Simulation summary

Ga4AlSb5 (Cm), -0.8% biaxial strain in the (11-20) plane / DFT (LDA) / energy relative to the unstrained cell: 1.330 meV/atom / mean in-plane stress, positive in tension: -0.967 GPa
tetragonal Ta3PdPt2 (No. 123) / DFT-PBEsol / energy of formation: -0.55 eV/atom
monoclinic Cu2WSe5 (No. 12) / DFT-r2SCAN / volume: 25.0 Å³/atom
orthorhombic GeSe / DD-RSH-CAM / calculated band gap: 1.31 eV; vs measured: band gap = 1.0 eV (single crystal, optical absorption)